Formula, Space group, Case, Method, Remark, Result, measured
Ti3TaSi8, No. 8, "uniaxial ε_[010] = +3.6%, ε⊥ = 0", DFT-PBEsol, -, electronic density of states near the Fermi level (within about 0.4 eV) 0.352 states/eV per atom; total energy per atom referenced to zero strain 17.19 meV atom⁻¹; applied uniaxial stress (σ > 0 for tension) 10.30 GPa, -
TiTaCSi, No. 160, -, MACE-MPA-0 (machine-learned potential), -, compression modulus 166 GPa, -
TaSi3C4, No. 6, at a pressure of 3 GPa, DFT-PBEsol, -, mass density 5.591 g/cm^3; average nearest-neighbor distance 1.776 Å; shortest Ta–neighbor distance in the first coordination shell 2.126 Å; volumetric strain -24.97 %, -
cubic strontium titanium trioxide, No. 221, "(110)-plane biaxial strain: +2.4%, cell clamped out of plane", PET-OMAD-S (machine-learned potential), without LO-TO splitting, highest Γ-point phonon frequency 490 cm⁻¹, "unstrained SrTiO3 (cubic perovskite, Pm-3m): highest zone-centre phonon = 544 cm⁻¹ (single crystal, 300 K, infrared ellipsometry)"
VMoGe2Si2, No. 22, with the lattice vectors of TiMoGe2Si2, DFT-PBEsol, -, electronic density of states near the Fermi level (within about 0.2 eV) 0.589 states/eV per atom, -
ideal beta-cristobalite silicon(IV) oxide, -, under biaxial strain of -0.5% in the (111) plane, Tersoff (force field), -, volume per atom 18.1 Å^3/atom, unstrained SiO2 (Fd-3m): volume = 15.04 Å³/atom (diffraction)
MgAl2HfO6, P4/mmm, -, MACE-MPA-0 (machine-learned potential), -, compression modulus 199 GPa, -
ordered Sn0.5Ge0.5O2, No. 14, -, DFT-PBE, -, calculated lowest direct band-gap energy E_dir 0.732 eV, -
HfSn2GeO8, No. 6, -, PBE+U, -, electron effective mass 0.32 mₑ, -
HfZn, No. 221, -, PET-OMat-S (machine-learned potential), without LO-TO splitting, highest Γ-point phonon frequency 159 cm⁻¹, -
ZrS2, P21/c, -, DFT-PBE, -, electron effective mass 0.56 mₑ, -
MnMgSSe, -, sheet, DFT (LDA), not the ground state; doubtful, E_vac − E_CBM 4.57 eV, -
L10 PdZn, -, -2% [100] uniaxial strain, PW91, -, lowest ω_opt(Γ) (< 0 if imaginary) 146.1 cm⁻¹, -
CdZnSn2O6, No. 146, under biaxial strain of -1.5% in the (10-10) plane, MACE-MPA-0+D3(BJ) (machine-learned potential), -, total energy per atom referenced to zero strain 3.723 meV atom⁻¹; ⟨σ∥⟩ (tension positive) -3.275 GPa, -
CaCu5-type lanthanum pentanickel, -, under biaxial strain of +1.6% in the (0001) plane, PW91, -, calculated band gap Eg 0.00 eV, "unstrained LaNi5 (P6/mmm): band gap = 0 eV (a metal, no gap)"
ScBa2Cu3O7, No. 47, -, MACE-MPA-0 (machine-learned potential), without LO-TO splitting, highest Γ-point phonon frequency 617 cm⁻¹, -
LiPtGa2, No. 225, -, DFT-PBEsol, -, electronic density of states near the Fermi level (within about 0.2 eV) 0.227 states/eV per atom; average electron speed at the Fermi level 10.58 10⁵ m/s, -
Li2NiHfS4, No. 10, -, PET-OMat-S (machine-learned potential), -, arithmetic mean of the Voigt and Reuss shear moduli 30.65 GPa; Young's modulus E in the Hill approximation 76.67 GPa, -
Zr3Mo2WN6, No. 156, -, hybrid DFT (HSE06), -, calculated band gap Eg 0.00 eV, -
Ca3Al, No. 225, -, DFT (LDA), -, stiffness matrix element C44 26.42 GPa; polycrystalline Poisson's ratio ν (Hill average) 0.269; longitudinal sound velocity vl (polycrystalline) 4.877 km s⁻¹; transverse elastic wave velocity in the polycrystal 2.740 km s⁻¹; Debye temperature (elastic) 293.8 K, -
FeNiB2, No. 31, under biaxial strain of +1% in the (001) plane, SevenNet-0 (machine-learned potential), -, total energy per atom referenced to zero strain 1.447 meV atom⁻¹; ⟨σ∥⟩ (tension positive) 2.866 GPa, -
TaW2, Fmmm, +2.4% biaxial strain in the (001) plane, DFT-PBE, -, electronic density of states near the Fermi level (within about 0.2 eV) 0.483 states/eV per atom; average electron speed at the Fermi level 7.103 10⁵ m/s; total energy per atom referenced to zero strain 22.06 meV atom⁻¹; ⟨σ∥⟩ (tension positive) 8.351 GPa, -
ZrMoCN, No. 156, -, MACE-MPA-0 (machine-learned potential), without LO-TO splitting, highest Γ-point phonon frequency 478 cm⁻¹, -
CuGaSTe, No. 24, under biaxial strain of -2.4% in the (010) plane, PBE+D3(BJ), doubtful: the gap is so narrow that the bands may be inverted, hole conductivity effective mass (directional harmonic mean) 0.132 mₑ, -
Ba3VO5, No. 140, -, DFT (r2SCAN), -, volume per atom 17.4 Å^3/atom, -
In3GaSe3S, No. 156, -, r²SCAN+rVV10, -, volume per atom 27.4 Å^3/atom, -
ordered W5Ge0.5Si2.5, No. 42, +1.2% [010] uniaxial strain, DFT-PBEsol, -, longest Si bond length in the first coordination shell 2.832 Å; mean transverse strain ε_trans -0.337 %, -
AlZrCN, No. 123, under biaxial strain of +1.5% in the (001) plane, DFT-PBE, -, volume per atom 11.5 Å^3/atom, -
Li8VO6, No. 148, -, PET-OMat-S (machine-learned potential), -, volume per atom 8.4 Å^3/atom, -
Ti2Nb2VN5, No. 107, -, PET-OMat-S (machine-learned potential), -, stiffness matrix element C44 40.87 GPa, -
ZrSn3S8, No. 166, -, DFT-PBE, -, calculated band gap Eg 0.66 eV, -
MoReTe4, No. 187, -, revPBE, -, net magnetization 0.13 Bohr magnetons per atom, -